DFT results

We ran HISS on Pb5Se4Te (space group C2/m) and found that its average volume per atom is 30.1 Å3/atom.
We ran DFT (PBEsol) on InAl6Sb3As4 (space group C2/m) (4 GPa) (remark: without LO-TO splitting) and found that its maximum zone-center phonon frequency (no LO-TO splitting) is 295 cm⁻¹.
We ran r2SCAN+D3(BJ) on aluminium chloride (space group R-3) (remark: without LO-TO splitting) and found that its maximum zone-center phonon frequency (no LO-TO splitting) is 449 cm⁻¹.
We ran DFT (PBEsol) on CsKNa3H5 (space group Cm) and found that its direction-averaged optical dielectric constant is 3.178 and its direction-averaged n(0) is 1.783.
When Hf2ZrTi3N6 (space group C2/m) (at 6 GPa) is calculated with PET-OMat-S (machine-learned potential), the minimum optical phonon frequency ω_min at the Γ point (imaginary modes negative) is 93.49 cm⁻¹.
When SbAsO4 (space group I41md) (using the RuAsO4 cell parameters) is calculated with DFT (PBEsol), the minimum optical phonon frequency ω_min at the Γ point (imaginary modes negative) is -182.5 cm⁻¹.
When SrCaNCl (space group P-6m2) is calculated with r2SCAN+D4, the static k value is 12.9.
We ran optB88-vdW on magnesium boron nitride (space group P4/mmm) and found that its C33 is 260.6 GPa, its C44 is 28.09 GPa, its isotropic Poisson ratio (VRH) is 0.286, its polycrystalline longitudinal sound velocity is 8.249 km s⁻¹, its transverse wave speed c_T in a polycrystalline solid is 4.514 km s⁻¹ and its Debye characteristic temperature from elastic data is 673.9 K.
We ran optPBE-vdW on Cd2Zn2SSe3 (space group R3m) and found that its minimum optical phonon frequency ω_min at the Γ point (imaginary modes negative) is 26.49 cm⁻¹.
When Pb2ZnSSe2 (space group P3m1) is calculated with DFT (PBEsol), the m_e* is 0.57 mₑ.
We ran r2SCAN meta-GGA on NaIn2GaI4 (space group P2/m) (+1.5% uniaxial strain along [001]) and found that its minimum optical phonon frequency ω_min at the Γ point (imaginary modes negative) is 18.63 cm⁻¹, its direction-averaged optical dielectric constant is 5.949 and its direction-averaged n(0) is 2.439.
We ran vdW-DF-C09 on Cu3P (space group P6322) and found that its E_f is 0.23 eV atom⁻¹. When Cu3P (P63cm) is measured, the formation enthalpy is -0.347 eV/atom.
When SrRhCoP2 (space group I-4m2) is calculated with SevenNet-0 (machine-learned potential), the K_0 is 74 GPa.
When AgIn2PSe2 (space group I-4m2) (biaxial ε_∥ = -1%, (001) plane) is calculated with CAM-B3LYP, the calculated minimum direct band gap is 3.561 eV.
We ran DFT (PBEsol) on Cs2TiSe3 (space group Cmcm) (biaxial ε_∥ = -2%, (010) plane) (remark: without LO-TO splitting) and found that its maximum zone-center phonon frequency (no LO-TO splitting) is 350 cm⁻¹.
We ran HSE06 hybrid DFT on TiNb3V2Bi2 (space group I4mm) and found that its average volume per atom is 18.1 Å3/atom.
We ran DFT (PBEsol) on RhPdCuAl (space group F-43m) (+3% (111) biaxial strain, out-of-plane dimension fixed) (remark: without LO-TO splitting) and found that its maximum zone-center phonon frequency (no LO-TO splitting) is 283 cm⁻¹.
We ran DFT (PBEsol) on Ca3GeO (space group Imma) (remark: doubtful: the gap is so narrow that the bands may be crossed or inverted) and found that its calculated minimum direct band gap is 0.036 eV. Experiment gives it a band gap of 0.8 eV (powder, diffuse reflectance).
We ran r2SCAN meta-GGA on BaSr3Mg2As4 (space group Cm) and found that its calculated minimum direct band gap is 1.492 eV.
When ZnLaYAl (space group F-43m) is calculated with DFT (PBEsol), the C44 is 49.78 GPa, the isotropic Poisson ratio (VRH) is 0.259, the polycrystalline longitudinal sound velocity is 4.350 km s⁻¹, the transverse wave speed c_T in a polycrystalline solid is 2.481 km s⁻¹ and the Debye characteristic temperature from elastic data is 283.4 K.
When MgBe2ZnSe2S2 (space group P2) is calculated with DFT (PBEsol), the hole effective mass (harmonic mean over directions) is 0.462 mₑ, the Voigt–Reuss–Hill shear modulus is 33.87 GPa, the isotropic Young's modulus in the Voigt–Reuss–Hill (VRH) scheme is 87.84 GPa, the highest Γ-point phonon frequency of the simulation cell is 535.7 cm⁻¹, the energy relative to the composition-weighted average of MgBe2ZnSe4 and MgBe2ZnS4 in their P-42m forms is 9.592 meV atom⁻¹ and the isotropic Poisson ratio (VRH) is 0.297.
We ran r2SCAN+SOC on ZrAgGa (space group Amm2) and found that its density of states N(E) averaged over approximately E_F ± 0.4 eV is 0.575 states/eV per atom.
We ran PET-OMat-S (machine-learned potential) on In7Sn2 (space group P-31m) and found that its E_f is 0.00 eV atom⁻¹.
We ran r2SCAN+D3(BJ) on OsHBr6 (space group C2/m) and found that its d_min(Os–first shell) is 2.436 Å and its distance from Os to its farthest first-shell neighbor is 2.525 Å.
When Mg2Zn2Se3Te (space group C2) is calculated with r2SCAN meta-GGA, the hole effective mass (harmonic mean over directions) is 0.403 mₑ, the Voigt–Reuss–Hill shear modulus is 21.19 GPa, the isotropic Young's modulus in the Voigt–Reuss–Hill (VRH) scheme is 56.05 GPa, the isotropic Poisson ratio (VRH) is 0.323 and the polycrystalline longitudinal sound velocity is 4.320 km s⁻¹.
When rock-salt CaO (space group Fm-3m) (+1.8% shear strain between [110] and [001]) is calculated with DFT (PBEsol), the minimum optical phonon frequency ω_min at the Γ point (imaginary modes negative) is 271.8 cm⁻¹, the direction-averaged optical dielectric constant is 3.856 and the direction-averaged n(0) is 1.964. Experiment gives unstrained CaO (Fm-3m) an electronic permittivity of 3.4 (square of refractive index) and a refractive index of 1.837 (single crystal, at 589 nm, 298 K).
When HfPd2P2 (space group P-3m1) is calculated with HISS, the calculated band-gap energy is 0.00 eV.
When InSnSb (space group P3m1) (+1.5% uniaxial strain along [0001]) is calculated with OFR2, the average volume per atom is 28.5 Å3/atom.
We ran r2SCAN+rVV10 on SrAg2PbCl6 (space group R-3) (3 GPa) and found that its average volume per atom is 25.4 Å3/atom.
We ran r2SCAN meta-GGA on La2CoSn (space group R3m) (+0.8% biaxial strain in the (11-20) plane) and found that its strain perpendicular to the (11-20) plane is -0.683 %.
We ran HSE06+D3 on orthorhombic Sb2Se3 (space group Pnma) (-3% biaxial strain in the (010) plane) and found that its calculated minimum direct band gap is 1.312 eV and its mean in-plane stress σ_∥ (positive = tensile) is -1.386 GPa. As measured, unstrained Sb2Se3 (orthorhombic, Pnma) has a smallest direct gap of 1.17 eV (298 K).
When TaPd2 (space group Immm) is calculated with r2SCAN meta-GGA, the E_f is -0.46 eV atom⁻¹.